Computed values

Calculations on Cu3Ni (Pm-3m) with PBEsol yield a bulk modulus B$_{0}$ of 184 GPa. Calculations on FeCo(001) (Imma, No. 74) (film 7.9 angstroms in thickness) with PBEsol yield a density of states within about 0.2 eV of the Fermi energy of 0.802 states/eV per atom, a spin polarisation in the vicinity of the Fermi level of -59.02 % and a maximum site-projected spin moment of 2.827 Bohr magnetons. Calculations on Cu substituting for Mn in Rb2MnS2 (Ibam) (1 in 6) with r2SCAN (remark: not the ground state) yield a substitution energy E$_{sub}$ of 1.89 eV. Calculations on B2 YAu (Pm-3m) with PET-OMAD-S (machine-learned potential) yield an enthalpy of formation of -0.86 eV per atom. Calculations on NiTiSi$_{2}$(100) (Pmn2$_{1}$, No. 31) (film 3.8 angstroms in thickness) with PBE yield a work function Φ of 4.49 eV. Calculations on Ni4FePt3 (I4/mmm) with EAM (force field) yield a cell volume per atom of 12.0 Å³ per atom. With r2SCAN, we obtain for a Ga atom occupying a Si lattice site (Ga$_\text{Si}$) in FeSi-type RuSi (1/16 substitution) a calculated maximum gap around the Fermi energy of 0.227 eV and a calculated energy of the lowest unoccupied state relative to the highest occupied state of 0.000 eV. When undoped RuSi (P213) is measured, the band gap is 0.31 eV (activated resistivity). With vdW-DF, we obtain for a 2D slab of 6H-CdI$_{2}$ (P-3m1, No. 164) (2-layer slab) an ionization potential of 6.58 eV. With LDA, we obtain for the (11-20) surface of Ti2CN (R-3m) (6.0 Å film) (remark: doubtful: the k-mesh, or the interpolation on it, may be too coarse) a density of states within about 0.2 eV of the Fermi energy of 0.493 states/eV per atom. With HSE06@PBE, we obtain for LuCsS$_{2}$(11-20) (P6$_{3}$/mmc, No. 194) (film 3.9 angstroms in thickness) a calculated E$_{g}$^dir of 4.032 eV. Calculations on GaLaSe$_{3}$ (R3c, No. 161) with HSE06 yield a calculated energy gap of 2.67 eV. With HSE06, we obtain for the (11-20) surface of HgZnSeTe (P3m1) (6.4 Å film) an electron affinity (EA) of 3.65 eV. With HSE06, we obtain for cubic AlN (F-43m, No. 216) a calculated energy gap of 4.57 eV. In experiments on AlN (F-43m), the band gap is 5.34 eV (zincblende). Calculations on HfCdZnGeO$_{6}$ (R3, No. 146) with MACE-MPA-0+D3(BJ) (machine-learned potential) yield a C$_{44}$ of 85.01 GPa, a highest Γ-point phonon frequency of the simulation cell of 744.2 cm⁻¹, a mixing energy relative to Zn$_{2}$HfGeO$_{6}$ and Cd$_{2}$HfGeO$_{6}$ in the R3 structure of 19.17 meV/atom, a Voigt-Reuss-Hill Poisson ratio ν$_{VRH}$ of 0.295, an isotropic aggregate V$_{P}$ of 6.265 km/s and a v$_{t}$ (polycrystal) of 3.378 km/s. Calculations on the (100) surface of InAlN2 (Pna21) (14.4 Å film) with HSE06@PBE yield an electron affinity (EA) of 4.10 eV. With PBE, we obtain for CoRh (P-6m2, No. 187) a cell volume per atom of 12.9 Å³ per atom. Calculations on Mg$_{2}$GeO$_{4}$ (P-3m1, No. 164) with HSE06@PBE yield a calculated maximum gap around the Fermi energy of 5.140 eV and a calculated energy of the lowest unoccupied state relative to the highest occupied state of 5.140 eV. When Mg2GeO4 (spinel, Fd-3m) is measured, the optical gap is 5.1 eV (film, spectroscopic ellipsometry). With PBEsol, we obtain for B1 YSe(001) (film 14.2 angstroms in thickness) a work function Φ of 2.81 eV. With PBEsol, we obtain for a Ti atom occupying an Al lattice site (Ti$_\text{Al}$) (next to 3 C and 2 O) in Al$_{2}$CO (P-6m2, No. 187) (1/16 substitution) a total spin magnetic moment of the cell of 0.926 Bohr magnetons and a maximum site-projected spin moment of 0.515 Bohr magnetons. With PBE, we obtain for a Si atom occupying an As lattice site (Si$_\text{As}$) in Zn$_{2}$SrAs$_{2}$ (P-3m1, No. 164) (1/12 substitution) (remark: doubtful) a substitution energy E$_{sub}$ of 1.52 eV. With PBEsol, we obtain for a neutral Si vacancy (site 2 of 7) in Ge5Si7 (Cm) (36-atom cell, Ge-rich) an E$_{form}$ of 2.99 eV. With PW91, we obtain for fluorite-type CoSi$_{2}$(110) (film 9.4 angstroms in thickness) a calculated energy gap of 0.00 eV. Calculations on Ga$_{5}$P$_{4}$As(11-20) (R3m, No. 160) (film 7.8 angstroms in thickness) with HSE06 yield a calculated energy gap of 1.80 eV. As measured, bulk Ga5P4As (alloy, F-43m) has a band gap of 2.2 eV (300 K). With PBEsol, we obtain for Zn substituting for Si (14-fold site) in TiNbSi4 (F222) (25% Zn) a density of states within about 0.4 eV of the Fermi energy of 0.551 states/eV per atom.